{"compound": "tetragonal La2CoZrO6", "space_group": "P4/mmm", "method": "AM05", "density of states within about 0.2 eV of the Fermi level [states/eV per atom]": 0.177, "spin polarisation near the Fermi level [%]": -20.84, "largest spin moment on one atom [μB]": 0.423}
{"compound": "rock-salt HfN", "space_group": "Fm-3m", "system": "+3% biaxial strain parallel to (001)", "method": "r2SCAN", "density of states within about 0.2 eV of the Fermi level [states/eV per atom]": 0.301, "mean Fermi velocity [10⁵ m/s]": 10.79, "mean in-plane stress, positive in tension [GPa]": 16.73}
{"compound": "B2 YRh", "space_group": "Pm-3m", "system": "under 8 GPa", "method": "PBE", "remark": "doubtful", "density of states within about 0.2 eV of the Fermi level [states/eV per atom]": 0.513, "mean Fermi velocity [10⁵ m/s]": 4.960}
{"compound": "monoclinic NbTaAl6", "space_group": "C2/m", "system": "(001)-plane biaxial strain: +2%, cell clamped out of plane", "method": "PBE", "density of states within about 0.2 eV of the Fermi level [states/eV per atom]": 0.152, "energy relative to the unstrained cell [meV/atom]": 11.81, "mean in-plane stress, positive in tension [GPa]": 5.756}
{"compound": "hexagonal Co2Ge", "space_group": "P6_3/mmc", "system": "under 16 GPa", "method": "LAK", "density of states within about 0.2 eV of the Fermi level [states/eV per atom]": 0.735}
{"compound": "Pd3Sn", "space_group": "P-6m2", "system": "+1.2% biaxial strain in the (0001) plane", "method": "revTPSS", "remark": "doubtful", "density of states within about 0.2 eV of the Fermi level [states/eV per atom]": 0.681}
{"compound": "monoclinic Fe3CoS2Se2", "space_group": "Pm", "method": "LDA", "density of states within about 0.2 eV of the Fermi level [states/eV per atom]": 0.784}
{"compound": "rhombohedral Hg6Sb3As", "space_group": "R-3m", "method": "PBEsol", "remark": "doubtful", "density of states within about 0.2 eV of the Fermi level [states/eV per atom]": 0.474}
{"compound": "monoclinic PtCu3", "space_group": "C2/m", "system": "-1.5% biaxial strain parallel to (100)", "method": "r2SCAN", "density of states within about 0.2 eV of the Fermi level [states/eV per atom]": 0.349, "mean Fermi velocity [10⁵ m/s]": 6.980, "energy relative to the unstrained cell [meV/atom]": 6.514, "mean in-plane stress, positive in tension [GPa]": -5.452}
{"compound": "tetragonal EuFe2As2", "space_group": "I4/mmm", "method": "PW91", "remark": "doubtful", "density of states within about 0.2 eV of the Fermi level [states/eV per atom]": 0.869, "spin polarisation near the Fermi level [%]": 37.97}
{"compound": "tetragonal Cd3SnTe4", "space_group": "P4/mmm", "method": "rSCAN", "density of states within about 0.2 eV of the Fermi level [states/eV per atom]": 0.223}
{"compound": "CoNi2Cu", "space_group": "P-6m2", "method": "r2SCAN", "density of states within about 0.2 eV of the Fermi level [states/eV per atom]": 0.972, "mean Fermi velocity [10⁵ m/s]": 3.540, "spin polarisation near the Fermi level [%]": -70.58, "largest spin moment on one atom [μB]": 1.987}
{"compound": "tetragonal Fe4CoPt5", "space_group": "P4/mmm", "system": "under uniaxial strain of -2.25% in the [100] direction, other dimensions fixed", "method": "PBEsol", "density of states within about 0.2 eV of the Fermi level [states/eV per atom]": 0.730, "spin polarisation near the Fermi level [%]": -38.88, "largest spin moment on one atom [μB]": 2.832, "uniaxial stress, positive in tension [GPa]": -11.88}
{"compound": "rhombohedral GaBPSb", "space_group": "R3m", "method": "optB88-vdW", "density of states within about 0.2 eV of the Fermi level [states/eV per atom]": 0.373}
{"compound": "trigonal BiNb2SbS4", "space_group": "P-3m1", "system": "(0001)-plane biaxial strain: +1%, cell clamped out of plane", "method": "LDA", "remark": "doubtful", "density of states within about 0.2 eV of the Fermi level [states/eV per atom]": 0.240}
{"compound": "hexagonal Na4CaCS", "space_group": "P-6m2", "method": "PBEsol+D3", "remark": "doubtful", "density of states within about 0.2 eV of the Fermi level [states/eV per atom]": 0.123}
{"compound": "VCl3", "system": "two-dimensional crystal, strained +1.5% along both in-plane axes", "method": "PBEsol", "density of states within about 0.2 eV of the Fermi level [states/eV per atom]": 1.024, "spin polarisation near the Fermi level [%]": 100, "largest spin moment on one atom [μB]": 1.791, "energy relative to the unstrained cell [meV/atom]": 1.034, "mean in-plane stress, positive in tension [N/m]": 0.390}
{"compound": "monoclinic ZrSnS2Se2", "space_group": "Cm", "system": "(100)-plane biaxial strain: +2.4%, cell clamped out of plane", "method": "LDA", "remark": "doubtful", "density of states within about 0.2 eV of the Fermi level [states/eV per atom]": 0.227}
{"compound": "cubic Fe3Si", "space_group": "Pm-3m", "method": "PBE", "density of states within about 0.2 eV of the Fermi level [states/eV per atom]": 0.745, "mean Fermi velocity [10⁵ m/s]": 2.395, "spin polarisation near the Fermi level [%]": -63.67, "largest spin moment on one atom [μB]": 2.114, "lab value": "Fe3Si (DO3 ordered, Fm-3m): ordered moment = 1.35 μB (for Fe, polarized neutron diffraction)"}
{"compound": "tetragonal Ba2TiTaO6", "space_group": "P4/mmm", "system": "+1% biaxial strain parallel to (001)", "method": "PBEsol+U", "density of states within about 0.2 eV of the Fermi level [states/eV per atom]": 0.211}
{"compound": "NiCo2SiGe", "space_group": "P3m1", "system": "+2.25% shear strain between [11-20] and [0001]", "method": "revTPSS", "density of states within about 0.2 eV of the Fermi level [states/eV per atom]": 0.760}
{"compound": "monoclinic NiCu3Al3", "space_group": "Cm", "system": "under uniaxial strain of -2.25% in the [010] direction", "method": "LDA", "density of states within about 0.2 eV of the Fermi level [states/eV per atom]": 0.246}
{"compound": "TaSnSe4", "system": "sheet, -1% biaxial strain in its plane", "method": "PBEsol", "density of states within about 0.2 eV of the Fermi level [states/eV per atom]": 0.434}
{"compound": "rhombohedral Hf3Zr2CN4", "space_group": "R3m", "method": "PBE", "density of states within about 0.2 eV of the Fermi level [states/eV per atom]": 0.300}
{"compound": "trigonal MoVS3Se", "space_group": "P3m1", "method": "PBE+D3(BJ)", "density of states within about 0.2 eV of the Fermi level [states/eV per atom]": 0.237, "spin polarisation near the Fermi level [%]": -30.27, "largest spin moment on one atom [μB]": 0.726}
{"compound": "tetragonal SnSi2", "space_group": "I4/mmm", "system": "-0.75% biaxial strain parallel to (110)", "method": "AM05", "density of states within about 0.2 eV of the Fermi level [states/eV per atom]": 0.455, "mean Fermi velocity [10⁵ m/s]": 12.73}
{"compound": "trigonal Sn2GePb", "space_group": "P3m1", "system": "under uniaxial strain of -1% in the [0001] direction", "method": "SCAN", "density of states within about 0.2 eV of the Fermi level [states/eV per atom]": 0.175, "mean Fermi velocity [10⁵ m/s]": 3.983, "uniaxial stress, positive in tension [GPa]": -0.750}
{"compound": "tetragonal BiSb", "space_group": "P4/mmm", "method": "PBEsol", "density of states within about 0.2 eV of the Fermi level [states/eV per atom]": 0.535, "mean Fermi velocity [10⁵ m/s]": 14.09}
{"compound": "cubic RhAl3", "space_group": "Pm-3m", "system": "under uniaxial strain of +2% in the [111] direction", "method": "PBEsol", "density of states within about 0.2 eV of the Fermi level [states/eV per atom]": 0.313, "mean Fermi velocity [10⁵ m/s]": 6.279, "energy relative to the unstrained cell [meV/atom]": 2.167, "uniaxial stress, positive in tension [GPa]": 2.331}
{"compound": "MoNbAl6", "space_group": "C2/m", "system": "at 8 GPa", "method": "PBEsol", "density of states within about 0.2 eV of the Fermi level [states/eV per atom]": 0.402}
{"compound": "rhombohedral In4Se3", "space_group": "R-3m", "system": "lattice fixed to that of Bi4Se3", "method": "SCAN", "density of states within about 0.2 eV of the Fermi level [states/eV per atom]": 0.402}
{"compound": "CaRuO2Se", "space_group": "P4/mmm", "system": "at 15 GPa", "method": "PBEsol", "density of states within about 0.2 eV of the Fermi level [states/eV per atom]": 0.496}